Simulation summary

| Compound | Symmetry | Case | Method | Result | experimental value |
|---|---|---|---|---|---|
| CO2 | Pnma | at 1 GPa | HSE06+D3 | cell length a 8.885 angstrom; length of lattice vector b 5.106 angstrom; cell length c 3.656 angstrom; ρ_calc 1.762 g/cm³; nearest-neighbor distance averaged over all atoms 1.162 angstrom; shortest O–X distance (X in the first shell) 1.162 angstrom | CO2 (solid, Pa-3) at ambient pressure: density 1564 kg/m³, or 1.564 g/cm³ (194.75 K, solid at sublimation point) |
| orthorhombic MnCoGe | - | - | r2SCAN | cell length a 5.914 angstrom; length of lattice vector b 3.824 angstrom; cell length c 6.892 angstrom; ρ_calc 7.949 g/cm³; nearest-neighbor distance averaged over all atoms 2.402 angstrom | a = 5.919, b = 3.813, c = 7.062 Å (1.2 K, neutron powder diffraction, on the paper's own axes) |